Calculated properties

Experimentally, C26H16O2 (P21/c) has a volume of 10.26 Å³/atom (296 K, diffraction). PET-OMat-S+D3(BJ) (machine-learned potential) gives C₂₆H₁₆O₂ in P2₁/c a volume of 9.8 Å³ per atom.
DFT (r2SCAN) gives Ag₃Pd₅ in Imm2 a volume of 15.7 Å³ per atom.
rev-vdW-DF2 predicts that SnS₂ (stannic sulfide) in R3̄m has a volume of 23.2 Å³ per atom.
HSE12s gives Au₂GaSn₂ in Cmc2₁ (-2.4% uniaxial strain along [010]) a volume of 24.1 Å³ per atom.
hybrid DFT (HSE06) gives In2Al6AsPSb6 in Cm (-3% biaxial strain in the (001) plane) a volume of 27.4 Å³ per atom.
DFT (LDA) gives Cu₂Bi₂O₂SSe in P4mm a volume of 16.2 Å³ per atom.
hybrid DFT (HSE06) gives SrAu₃Pb in P4/nmm a volume of 25.4 Å³ per atom.
vdW-DF2 gives CeSeF in P4/nmm a volume of 21.7 Å³ per atom.
mBEEF gives Cd2Hg2Te3S in P1 (-3% uniaxial strain along [001]) a volume of 32.4 Å³ per atom.
SevenNet-l3i5 (machine-learned potential) gives LuInH4F2 in I4/mmm a volume of 17.5 Å³ per atom.
DFT-PBEsol gives Ir₇Pd₂ in P3̄1m a volume of 14.1 Å³ per atom.
SevenNet-l3i5 (machine-learned potential) predicts that CuCo₇ in P6̄m2 has a volume of 11.1 Å³ per atom.